Task: estimate the DFT (LDA) result for 2H-NbS2 (P63/mmc).
Answer: cell volume per atom 17.7 Å^3/atom

Q: What does DFT-PBEsol give for MgCdPt$_{2}$In$_{2}$ (P-4m2, no. 115)?
A: The cell volume per atom is 21.1 Å^3/atom.

Task: estimate the PET-OMAD-S (machine-learned potential) result for AgCuPS$_{4}$ (I-4, no. 82) (-1.5% biaxial strain in the (001) plane).
Answer: cell volume per atom 20.6 Å^3/atom

Task: estimate the r2SCAN+SOC result for NiAs-type SnCu (P63/mmc).
Answer: cell volume per atom 18.6 Å^3/atom
As measured, it has a volume of 19.33 Å³/atom (diffraction).

Q: What does HISS+SOC give for Y$_{2}$IrNi$_{3}$ (R-3m, no. 166)?
A: The cell volume per atom is 15.7 Å^3/atom.

Task: estimate the PET-OMat-S+D3(BJ) (machine-learned potential) result for Cs$_{2}$La$_{2}$ZnCdTe$_{6}$ (Amm2, no. 38).
Answer: cell volume per atom 38.2 Å^3/atom

Task: estimate the SevenNet-0 (machine-learned potential) result for Ba2RuInO6 (Fm-3m) (remark: not the ground state).
Answer: cell volume per atom 14.4 Å^3/atom
When Ba2RuInO6 (P-3m1) is measured, the volume is 14.34 Å³/atom (diffraction).

Q: What does PET-OMat-S+D3(BJ) (machine-learned potential) give for Sc$_{2}$GeSe$_{4}$ (R-3m, no. 166)?
A: The cell volume per atom is 24.8 Å^3/atom.

Q: What does vdW-DF3-opt1 give for ScAlN2 (P4/mmm) (at 4.5 GPa)?
A: The cell volume per atom is 9.8 Å^3/atom.

Task: estimate the PET-OMAD-S (machine-learned potential) result for Mg$_{3}$BeO$_{4}$ (Cm, no. 8).
Answer: cell volume per atom 10.6 Å^3/atom

Task: estimate the DFT-PBEsol result for Hf$_{2}$Au$_{3}$Cu (P4mm, no. 99).
Answer: cell volume per atom 17.2 Å^3/atom

Task: estimate the PET-MAD-S 1.6+D3(BJ) (machine-learned potential) result for Fr$_{2}$Rb$_{2}$Ag$_{4}$TeSe$_{3}$ (Cm, no. 8).
Answer: cell volume per atom 32.2 Å^3/atom